First-principles data

## intermetallic SrMgAu2Zn2 (P-3m1, #164)
PET-OMAD-S (machine-learned potential) results
remark: without LO-TO splitting
highest zone-center phonon: 219 cm-1

## intermetallic HfCrFeAl (F-43m, #216)
MACE-MPA-0 (machine-learned potential) results
remark: without LO-TO splitting
highest zone-center phonon: 280 cm-1

## Ag2Cr2SbS6 (C2/m, #12)
SevenNet-l3i5 (machine-learned potential) results
remark: without LO-TO splitting
highest zone-center phonon: 359 cm-1

## intermetallic YScGa (P4/nmm, #129)
PET-MAD-S 1.6 (machine-learned potential) results
remark: without LO-TO splitting
highest zone-center phonon: 235 cm-1

## silver zinc gallium sulfide AgZn2GaS4 (I-42m, #121)
PET-MAD-S 1.6 (machine-learned potential) results
remark: without LO-TO splitting
highest zone-center phonon: 351 cm-1

## MnPbTeO6 (P312)
DFT (PBEsol) results
remark: not the ground state; without LO-TO splitting
highest zone-center phonon: 657 cm-1

## Y3Sb2Te (P-3m1, #164)
DFT (PBEsol) results
remark: without LO-TO splitting
highest zone-center phonon: 181 cm-1

## InAlS3 (Cmc21)
PET-OMat-S+D3(BJ) (machine-learned potential) results
remark: without LO-TO splitting
highest zone-center phonon: 476 cm-1

## strontium zincate (SrZnO2) (P3121, #152)
rigid-ion Morse (force field) results
remark: without LO-TO splitting
highest zone-center phonon: 718 cm-1

## CsLaTe2 (R3m)
SevenNet-0 (machine-learned potential) results
remark: without LO-TO splitting
highest zone-center phonon: 114 cm-1

## BaCuBiAs (P4/nmm)
SevenNet-0 (machine-learned potential) results
remark: without LO-TO splitting
highest zone-center phonon: 157 cm-1

## CsCNSe (Pnma)
MACE-MPA-0 (machine-learned potential) results
remark: without LO-TO splitting
highest zone-center phonon: 2067 cm-1
measured: highest zone-centre phonon = 2057 cm⁻¹ (powder, Raman)

## Ta5Rh (Cmmm)
DFT (PBEsol) results
remark: without LO-TO splitting
highest zone-center phonon: 194 cm-1

## potassium rhodium telluride KRhTe2 (P-3m1, #164)
DFT (PBEsol) results
remark: without LO-TO splitting
highest zone-center phonon: 205 cm-1

## MnSr2O3F (P4/nmm, #129)
DFT (PBEsol) results
remark: not the ground state; without LO-TO splitting
highest zone-center phonon: 573 cm-1

## intermetallic PtAuAg2 (P-6m2, #187)
EAM (force field) results
remark: without LO-TO splitting
highest zone-center phonon: 164 cm-1